DFT results

As measured, LiTaO3 (R3c) has a formation enthalpy of -1416 kJ/mol (rhombohedral, powder, 298 K, oxide melt solution calorimetry with thermochemical cycle).
Q: What does PBE give for LiNbO3-type LiTaO3?
A: The heat of formation is -2.69 eV per atom.

Task: estimate the SevenNet-l3i5 (machine-learned potential) result for Ta2VN3 (#155).
Answer: heat of formation -1.07 eV per atom

Task: estimate the PBE+D3(BJ) result for InB3N2P2 (Cm).
Answer: heat of formation -0.13 eV per atom

Task: estimate the PBE result for LiErV (#186).
Answer: heat of formation 0.36 eV per atom

Q: What does PET-OMat-S (machine-learned potential) give for SbGaPAs (#25)?
A: The heat of formation is 0.11 eV per atom.

In experiments on BaSi2 (Pnma), the formation enthalpy is -140 kJ/mol (powder, Knudsen effusion vapour pressures).
Task: estimate the PET-OMat-S (machine-learned potential) result for trigonal BaSi2.
Answer: heat of formation -0.34 eV per atom

Q: What does LDA give for Cu2GaAlTe4 (I-4)?
A: The heat of formation is -0.19 eV per atom.

Experiment gives MnCl2 (scacchite, R-3m) a formation enthalpy of -481.3 kJ/mol (298.15 K).
Q: What does rev-vdW-DF2 give for MnCl2 (#12)?
A: The heat of formation is -1.17 eV per atom.

As measured, Cd3P2 (P42/nmc) has a formation enthalpy of -113 kJ/mol (298 K).
Q: What does PBE+rVV10L give for Cd3P2 (Pn-3m)?
A: The heat of formation is 0.16 eV per atom.

Q: What does PBE+U give for Co2Zn2Nb2O9 (#165)?
A: The heat of formation is -2.22 eV per atom.

Q: What does PBEsol give for Mg2Re2O7 (Fd-3m)?
A: The heat of formation is -1.82 eV per atom.

Task: estimate the PBEsol result for Mn2HfTiO6 (R3) (remark: doubtful: it includes the strain energy of another functional's geometry).
Answer: heat of formation -2.62 eV per atom

Q: What does PBEsol give for CsRbH2 (R-3m)?
A: The heat of formation is -0.19 eV per atom.

Task: estimate the PET-OMat-S (machine-learned potential) result for VNbTe5 (#38).
Answer: heat of formation -0.05 eV per atom

Task: estimate the SevenNet-l3i5 (machine-learned potential) result for Cd2SnGeO6 (R3).
Answer: heat of formation -1.42 eV per atom

Task: estimate the PBE result for B2CTe (#156) (remark: doubtful: it includes the strain energy of another functional's geometry).
Answer: heat of formation 0.77 eV per atom

Task: estimate the PBE result for CrFeZnTl (P4mm) (remark: not the ground state).
Answer: heat of formation 0.49 eV per atom

Task: estimate the MACE-MPA-0 (machine-learned potential) result for Sn4S3Se3Te2 (#156) (remark: doubtful: it includes the strain energy of another functional's geometry).
Answer: heat of formation -0.06 eV per atom

Q: What does PBEsol give for ScPb2NbO6 (Amm2)?
A: The heat of formation is -2.39 eV per atom.

Q: What does MS2 give for Sn3GeO8 (C2/m) (remark: doubtful: it includes the strain energy of another functional's geometry)?
A: The heat of formation is -1.88 eV per atom.

Q: What does PBE give for Sr2CaZr2O7 (#107)?
A: The heat of formation is -3.17 eV per atom.

In experiments on TiO2 (rutile, P42/mnm), the formation enthalpy is -944 kJ/mol (298 K).
Task: estimate the r2SCAN result for fluorite TiO2 (#225).
Answer: heat of formation -3.05 eV per atom

Task: estimate the PET-OMat-S (machine-learned potential) result for InB5Al2N8 (#119).
Answer: heat of formation -0.63 eV per atom

Task: estimate the r2SCAN result for LiNbO2S (#9) (remark: doubtful: it includes the strain energy of another functional's geometry).
Answer: heat of formation -2.17 eV per atom